Computed values

DFT (PBEsol) gives MgIrNiIn (space group No. 216) (remark: without LO-TO splitting) a highest-frequency Γ mode without LO–TO splitting of 293 cm-1.
PET-MAD-S 1.6 (machine-learned potential) gives LiAg₂InCl₆ (space group No. 146) (remark: without LO-TO splitting) a highest-frequency Γ mode without LO–TO splitting of 278 cm-1.
DFT (PBEsol) predicts that Zn₄NiAuGa₂ (space group No. 123) (remark: without LO-TO splitting) has a highest-frequency Γ mode without LO–TO splitting of 235 cm-1.
PET-OMAD-S (machine-learned potential) gives InGa₃Al₂N₆ (space group No. 21) (remark: without LO-TO splitting) a highest-frequency Γ mode without LO–TO splitting of 702 cm-1.
MACE-MPA-0 (machine-learned potential) gives Ag2ScGaS4 (space group I-42m) (remark: without LO-TO splitting) a highest-frequency Γ mode without LO–TO splitting of 298 cm-1.
SevenNet-l3i5 (machine-learned potential) predicts that B5SbAs4 (space group R3m) (remark: without LO-TO splitting) has a highest-frequency Γ mode without LO–TO splitting of 656 cm-1.
DFT (PBEsol) gives orthoenstatite MgSiO₃ (remark: without LO-TO splitting) a highest-frequency Γ mode without LO–TO splitting of 1121 cm-1. As measured, it has a highest zone-centre phonon of 1152 cm⁻¹ (60 K, polarised infrared reflectance).
DFT (PBEsol) gives Pd₆Cd (space group No. 148) (remark: without LO-TO splitting) a highest-frequency Γ mode without LO–TO splitting of 209 cm-1.
PET-OMat-S (machine-learned potential) gives ZrNb₃AlN₅ (space group No. 44) (remark: without LO-TO splitting) a highest-frequency Γ mode without LO–TO splitting of 614 cm-1.
Stillinger-Weber (force field) gives Hg₃CdSe₂Te₂ (space group No. 160) (remark: without LO-TO splitting) a highest-frequency Γ mode without LO–TO splitting of 239 cm-1.
MACE-MPA-0 (machine-learned potential) predicts that Ca₂YSe₃ (space group No. 164) (remark: without LO-TO splitting) has a highest-frequency Γ mode without LO–TO splitting of 205 cm-1.
MACE-MPA-0+D3(BJ) (machine-learned potential) predicts that Cu₂CaGeTe₄ (space group No. 82) (remark: without LO-TO splitting) has a highest-frequency Γ mode without LO–TO splitting of 201 cm-1.
MACE-MPA-0 (machine-learned potential) predicts that Sc₂NAs (space group No. 166) (remark: without LO-TO splitting) has a highest-frequency Γ mode without LO–TO splitting of 335 cm-1.
DFT (PBEsol) predicts that Ca₃OTe₂ (space group No. 164) (remark: without LO-TO splitting) has a highest-frequency Γ mode without LO–TO splitting of 305 cm-1.
MACE-MPA-0 (machine-learned potential) predicts that HfAl₃C₃Si (space group No. 160) (remark: without LO-TO splitting) has a highest-frequency Γ mode without LO–TO splitting of 585 cm-1.
PET-OMat-S (machine-learned potential) gives CrVCo₄Al₂ (space group No. 166) (remark: without LO-TO splitting) a highest-frequency Γ mode without LO–TO splitting of 351 cm-1.
SevenNet-l3i5 (machine-learned potential) gives W2CoPt2Si4 (space group P3m1) (remark: without LO-TO splitting) a highest-frequency Γ mode without LO–TO splitting of 439 cm-1.
vdW-DF-cx gives In₂ZrCl₆ (space group No. 162) (remark: without LO-TO splitting) a highest-frequency Γ mode without LO–TO splitting of 305 cm-1.
DFT (PBEsol) predicts that HgIn₂S₄ (space group No. 82) (remark: without LO-TO splitting) has a highest-frequency Γ mode without LO–TO splitting of 317 cm-1.
DFT (PBEsol) gives Lu₂CN₂O₂ (space group No. 164) (remark: without LO-TO splitting) a highest-frequency Γ mode without LO–TO splitting of 2140 cm-1.
MACE-MPA-0 (machine-learned potential) gives Mn₃Co₃Al₅Ge (space group No. 35) (remark: without LO-TO splitting) a highest-frequency Γ mode without LO–TO splitting of 341 cm-1.
SevenNet-l3i5+D3(BJ) (machine-learned potential) predicts that H5AsCl2 (space group Imm2) (remark: without LO-TO splitting) has a highest-frequency Γ mode without LO–TO splitting of 2162 cm-1.
r2SCAN+D3(BJ) predicts that C₂₀H₁₆Cl₄Cu₄N₄ (space group No. 2) (remark: without LO-TO splitting) has a highest-frequency Γ mode without LO–TO splitting of 3213 cm-1.
hybrid DFT (HSE06) gives ZrPt2Ni (space group I4/mmm) (remark: without LO-TO splitting) a highest-frequency Γ mode without LO–TO splitting of 197 cm-1.
MACE-MPA-0+D3(BJ) (machine-learned potential) gives Na₂H₄ScO₄Cl (space group No. 129) (remark: without LO-TO splitting) a highest-frequency Γ mode without LO–TO splitting of 3515 cm-1.
SG4 gives In₄Ga₂Sb₃As₃ (space group No. 115) (remark: without LO-TO splitting) a highest-frequency Γ mode without LO–TO splitting of 232 cm-1.
PET-OMat-S (machine-learned potential) gives Ru3Ni (space group P4/mmm) (remark: without LO-TO splitting) a highest-frequency Γ mode without LO–TO splitting of 233 cm-1.
PET-MAD-S 1.6 (machine-learned potential) gives HfAgF6 (space group Fm-3m) (remark: without LO-TO splitting) a highest-frequency Γ mode without LO–TO splitting of 652 cm-1.
rVV10 predicts that C₄Cl₃CoO₄Ge (space group No. 146) (at 0.5 GPa) (remark: without LO-TO splitting) has a highest-frequency Γ mode without LO–TO splitting of 2085 cm-1.
DFT (r2SCAN) gives ZrVCu₂Si₄ (space group No. 99) (remark: without LO-TO splitting) a highest-frequency Γ mode without LO–TO splitting of 379 cm-1.
PET-OMat-S (machine-learned potential) predicts that Sn₂S₂SeTe (space group No. 11) (remark: doubtful: it relaxed to a cell whose proportions differ from the given one's by over 8%; without LO-TO splitting) has a highest-frequency Γ mode without LO–TO splitting of 291 cm-1.
PET-MAD-S 1.6 (machine-learned potential) gives La₄Zn₂Mg (space group No. 166) (remark: without LO-TO splitting) a highest-frequency Γ mode without LO–TO splitting of 186 cm-1.